First-principles data

Rb3TaTe4 (I-43m), +3.6% biaxial strain in the (001) plane
functional: DFT-HSE06
calculated band gap: 2.1 eV

gold vanadium telluride (Au<sub>3</sub>VTe<sub>4</sub>) (P-42m)
functional: DFT-HSE06
calculated band gap: 0.0 eV

C<sub>22</sub>H<sub>14</sub>N<sub>2</sub>O<sub>2</sub>S (C2/c), +1.6% biaxial strain parallel to (100)
functional: MN15-L
calculated band gap: 2.0 eV

barium titanium lead oxide (BaTiPb<sub>2</sub>O<sub>6</sub>) (P4mm)
functional: WC
calculated band gap: 0.3 eV

Na<sub>3</sub>PS<sub>4</sub> (sodium thiophosphate) (Pmn2<sub>1</sub>), using the Na<sub>3</sub>PSe<sub>4</sub> cell parameters
functional: DFT-r2SCAN
calculated band gap: 3.0 eV
measured: unstrained Na3PS4 (P-421c): band gap = 4.05 eV (powder, UV-vis diffuse reflectance)

SnGe2Te3 (P21/m)
functional: DFT-HSE06
calculated band gap: 0.2 eV

Ag2ZnSiSe2Te2 (C2), +1% uniaxial strain along [100]
functional: DFT-r2SCAN
calculated band gap: 0.7 eV

C<sub>16</sub>H<sub>6</sub>Cl<sub>2</sub>N<sub>4</sub> (P2<sub>1</sub>/c), at 1.5 gigapascals
functional: rVV10
calculated band gap: 1.3 eV

BaAg2TiTeS2Se (P1)
functional: optB88-vdW
calculated band gap: 1.0 eV

copper cobalt iodide (Cu<sub>2</sub>CoI<sub>4</sub>) (Fmm2), +1.5% biaxial strain parallel to (001)
functional: DFT-HSE06
calculated band gap: 2.4 eV

BeSe (beryllium selenide) (P-3m1)
functional: DFT (LDA)
calculated band gap: 2.7 eV
measured: BeSe (F-43m): band gap = 4.2 eV

CaSi<sub>4</sub>O<sub>4</sub> (I4<sub>1</sub>/amd)
functional: DFT-HSE06
calculated band gap: 1.6 eV